- (10-12)-oriented Al3CuY2 surface (space group P63/mmc, No. 194): r2SCAN surface energy 1.39 J/m²
- ZrThSc3CN4 (space group P21/m, No. 11): r2SCAN net magnetic moment 0.00 μB per atom
- ordered CuAlTe1.5S0.5 (space group C2, No. 5): r2SCAN+rVV10 formation energy -0.51 eV per atom
- Al4Ac (space group Imma, No. 74): r2SCAN bulk modulus 65 GPa
- Cd21NiSe22 (space group P-1), (001) surface, no spin: r2SCAN surface energy 0.38 J/m²
- W2Ta2Cu2O11Te2 (space group I4/mmm, No. 139): r2SCAN shear modulus 34 GPa, Young's modulus 88 GPa
- ordered Hg0.45Cd0.45Zn0.1Te0.2S0.8 (space group P-4, No. 81): r2SCAN+rVV10, from the elastic constants longitudinal sound speed of a polycrystal 3.55 km/s, shear sound speed of a polycrystal 1.58 km/s, Debye temperature from the elastic constants 177 K
- CaSb2O4 (space group P21/m, No. 11): r2SCAN net magnetic moment 0.00 μB per atom
- SnSi2N4 (space group R-3, No. 148): HSE06 net magnetic moment 0.00 μB per atom
- MoHf15Ge16 (space group Cm, No. 8): r2SCAN computed band gap 0.00 eV
- Ta2MgO6 (space group P-31m, No. 162): HSE06 computed least direct gap 5.43 eV, computed band gap with spin-orbit coupling 5.16 eV [expt.: Ta2MgO6 (P42/mnm): band gap = 4.28 eV (absorption edge in optical transmission)]
- Al7In5N7 (space group P3m1, No. 156), species: O2: r2SCAN energy given off on taking up O2 6.94 eV per molecule, mass that the first step takes up as O2 13.9 %
- LaAsO4 (space group I41/amd), (100) surface: r2SCAN ionization potential 7.43 eV
- Mg3BSb3 (space group P63/m, No. 176): r2SCAN+rVV10 shear modulus 9 GPa, Young's modulus 23 GPa
- Pb2O3 (space group P21/c): r2SCAN net magnetic moment 0.00 μB per atom
- (112)-oriented AlRh3 surface (space group I4/mmm, No. 139): r2SCAN surface energy 1.94 J/m²
- Mn8Si3Sb3 (space group Fmm2, No. 42): r2SCAN net magnetic moment 0.00 μB per atom
- (0001)-oriented WLa6O12 surface (space group R-3, No. 148): r2SCAN (remark: on (0001), nearest to O) barrier to splitting gaseous H2 in r2SCAN 0.64 eV, barrier to splitting adsorbed H2 in r2SCAN 0.72 eV, transition-state energy for splitting H2 in r2SCAN 0.64 eV
- Cd3Cs2S4 (space group Ibam, No. 72): r2SCAN shear modulus 12 GPa, Young's modulus 31 GPa
- Co4Ni5Bi2S8 (space group C2/m, No. 12): r2SCAN+rVV10 largest atomic moment 1.27 μB, magnetisation 0.23 T, size of the spin polarisation at Fermi level 20 %, lead of parallel spins over the best other order 12 meV per magnetic atom
- Heusler TiCo2Ge: r2SCAN, from the Fermi surface mean plasma frequency 2.95 eV
- Ta7O13N3 (space group R3m): HSE06 volume 26.3 Å³ per atom
- ZnGa2P2S (space group Pmn21): HSE06 computed least direct gap 2.61 eV
- AlNiCu2S4 (space group I-4, No. 82): r2SCAN volume 17.8 Å³ per atom